Calculated properties

crystal  symmetry  system  method  remark  result  observed
LaCr2Fe2Al8 intermetallic  Fmmm, orthorhombic  -  r2SCAN  -  largest atomic magnetic moment 2.96 Bohr magnetons; net magnetization 0.24 T; absolute value of the spin polarization at E_F 12 %; energy change from FM to the most stable non-FM ordering -170 meV per magnetic atom  -
tantalum gold carbide (Ta5AuC4)  P63/mmc, hexagonal  -  r2SCAN  -  shear modulus 126.1 GPa; Young's modulus E 329 GPa  -
NiAlSb  P4/nmm  -  r2SCAN+rVV10  -  volume per atom 17 Å³ per atom  -
FeCoPd14Be16 intermetallic  Fm-3m, cubic  -  r2SCAN  -  volume per atom 11 Å³ per atom  -
hafnium telluride (Hf3Te7)  R-3, rhombohedral  no spin  rev-vdW-DF2  -  volume per atom 31 Å³ per atom  -
Nb12Mn3Sn intermetallic  Fm-3, cubic  -  r2SCAN  -  largest atomic magnetic moment 3.39 Bohr magnetons; net magnetization 0.18 T; absolute value of the spin polarization at E_F 20 %; energy change from FM to the most stable non-FM ordering 73 meV per magnetic atom  -
Mn2B (dimanganese boride)  P6222, hexagonal  -  r2SCAN  -  total magnetic moment per atom 0.0 μB per atom  -
(NO2)Cu2F5  C2/c  -  r2SCAN+rVV10  -  mass density 3.92 g cm⁻³; signed distance to the hull of all other phases (positive above) 44 meV per atom; cohesive energy 3.58 eV atom⁻¹  -
W2Tc2H3  Pbam  (010) surface  r2SCAN  -  workfunction 4.3 eV  -
chromium zinc boride (Cr3ZnB)  I4/mmm, tetragonal  -  r2SCAN  -  largest atomic magnetic moment 2.64 Bohr magnetons; net magnetization 0.00 T; absolute value of the spin polarization at E_F 0.00 %  -
NbO2F  Cc  -  r2SCAN  -  bulk modulus B_0 23 GPa  NbO2F (alloy, Pm-3m): bulk modulus = 24.8 GPa (synchrotron X-ray diffraction in a diamond anvil cell)
ScGeSeF5  Imma, orthorhombic  -  HSE06  -  calculated energy band gap 2.8 eV  -
titanium vanadium nitride (TiV2N3)  P-3m1, trigonal  -  r2SCAN  -  shear modulus 187 GPa; Young's modulus E 456 GPa  -
NiIrCl5  C2/m  -  r2SCAN+U+rVV10  the magnetic order is undecided  total magnetic moment per atom 0.3 μB per atom  -
nickel aluminum sulfide (NiAlS2)  I212121, orthorhombic  -  r2SCAN  -  mass density 3.50 g cm⁻³; signed distance to the hull of all other phases (positive above) 52 meV per atom; cohesive energy 4.40 eV atom⁻¹  -
Li3IrH6  P-31m  -  HSEsol  -  volume per atom 10 Å³ per atom  -
potassium niobium selenide (K2NbSe3)  C2/m, monoclinic  -  r2SCAN+rVV10  the magnetic order is undecided  total magnetic moment per atom 0.2 μB per atom  -
lanthanum yttrium ruthenium oxide (La2YRuO6)  P21/c, monoclinic  -  HSE06  -  calculated energy band gap 2.1 eV  -
CaSiAs2  I-42d  -  G0W0 with spin-orbit coupling  -  calculated energy band gap 1.9 eV  -
InSn2Sb  R3m  (01-12) surface  r2SCAN+rVV10  -  surface formation energy 0.7 J/m²  -
manganese iron boride (MnFe2B4)  Immm, orthorhombic  -  r2SCAN  -  magnetic polarization (J = μ_0M) from r2SCAN 0.00 T  -
K12Ga5Ge7H41  Pm  -  r2SCAN  -  mass density 2.20 g cm⁻³; signed distance to the hull of all other phases (positive above) 1 meV per atom; cohesive energy 2.48 eV atom⁻¹  -
gold silicide (AuSi)  Cmcm, orthorhombic  no spin  r2SCAN  -  volume per atom 19 Å³ per atom  -
Ni2WO5  P-1  -  r2SCAN+U  -  volume per atom 11 Å³ per atom  -